Computed values

When Ag2SiSn (P4/mmm) (keeping the Ag2GaSn lattice) is calculated with r²SCAN+SOC (remark: doubtful), the mean Fermi velocity is 11.09 10⁵ m/s.

We ran HSE06 on Sn3Si5 (Cm) and found that its theoretical band gap is 0.7 eV.

When cubic calcium metagermanate perovskite is calculated with HSE06, the lattice constant a is 3.731 Å, the density is 5.139 g/cm³ and the mean distance to the nearest neighbour is 2.020 Å. In the lab, CaGeO3 (perovskite, Pnma) shows a density of 5.17 g/cm³.

We ran PET-MAD-S 1.6 (machine-learned potential) on In6N2P2SbAs (P1) and found that its lowest optical phonon at the zone centre (negative if imaginary) is 50.57 cm⁻¹.

We ran SCAN on chalcopyrite CdGeP2 (I-42d) (remark: doubtful: it includes the strain energy of another functional's geometry) and found that its formation energy is -0.1 eV per atom. Experiment gives it a formation enthalpy of -97.2 kJ/mol, or -0.252 eV/atom.

We ran r²SCAN+D4 on Sr4S3Se (P4/mmm) (pressurized to 0.5 GPa) and found that its static dielectric constant is 10.

When NbCuZn (Cmcm) is calculated with PBEsol, the density of states within about 0.2 eV of the Fermi level is 0.698 states/eV per atom, the shear modulus (Hill average) is 64.94 GPa, the Young's modulus (Hill average) is 172.7 GPa, the Drude plasma energy (mean over directions) is 3.961 eV, the resistivity times mean free path, ρλ (mean over directions) is 12.03 10⁻¹⁶ Ω m² and the Poisson's ratio (Hill average) is 0.330.

When MgHgZn2Te4 (P3m1) (-3% equibiaxial strain in (0001)) is calculated with PBE0 (remark: without LO-TO splitting), the highest zone-center phonon frequency is 288 cm⁻¹.

When Ca4MgTe4S (Immm) is calculated with PBEsol, the volume is 28 Å³ per atom.

We ran HSE06+D3(BJ) on WMoS3Se (Cm) and found that its theoretical band gap is 1.3 eV.

We ran rSCAN on AlSiCN (P3m1) (-2.4% strain applied along the [11-20] axis) and found that its theoretical band gap is 3.6 eV.

We ran vdW-DF2 on magnesium silicide (P-62m) and found that its volume is 20 Å³ per atom. In experiments on Mg2Si (Fm-3m), the volume is 21.22 Å³/atom (diffraction).

When LuScIn4S8 (C2/m) (-2% equibiaxial strain in (010)) is calculated with PET-OMAD-S (machine-learned potential), the lowest optical phonon at the zone centre (negative if imaginary) is 38.80 cm⁻¹.

We ran TASK on HgZn4S4Se (R3m) and found that its theoretical band gap is 1.4 eV.

We ran r2SCAN on kesterite-type CZTSe (-1% strain applied along the [001] axis) (remark: doubtful: the gap is so narrow that the bands may be crossed or inverted) and found that its theoretical band gap is 0.1 eV. In experiments on unstrained Cu2ZnSnSe4 (I-4), the band gap is 1.0 eV.

We ran PET-OMAD-S+D3(BJ) (machine-learned potential) on TlMgGaI2Br4 (C2) and found that its volume is 31 Å³ per atom.